Computed values

germanium selenide(100) surface in No. 44, 11.3 Å film / optB88-vdW / electron affinity 4.45 eV; vs experiment: GeSe (Pnma): electron affinity 4.27 eV (ionisation energy less the band gap)
Ti₄CuGa₅ in No. 83 / MS0 (remark: doubtful: it includes the strain energy of another functional's geometry) / energy of formation -0.50 eV/atom
Be₂Sn₂P₃As in No. 5, Pb dopant on a Sn site, 1 in 12 / LDA (remark: doubtful: it includes the strain energy of another functional's geometry) / substitution energy 0.82 eV
Hf₂Zr₃C₂N₃ in No. 8 / rev-vdW-DF2 / density of states within about 0.4 eV of the Fermi level 0.233 states/eV per atom
TiAl in Pmma, (010) surface, 17.4 Å film / mBEEF (remark: doubtful: it includes the strain energy of another functional's geometry) / surface energy 1.61 J/m2
Rb2PdF3Cl in Amm2, neutral Cl vacancy, 28-atom cell, from the pure elements / OFR2 (remark: doubtful: it includes the strain energy of another functional's geometry) / defect formation energy 2.70 eV
CoSeS in P213, (001) surface, 11.1 Å film / r2SCAN / calculated band gap 0.00 eV
Ti₇WSn₂C₄P₂ in No. 39, far pair / r2SCAN / shortest distance between the two W atoms 5.600 Å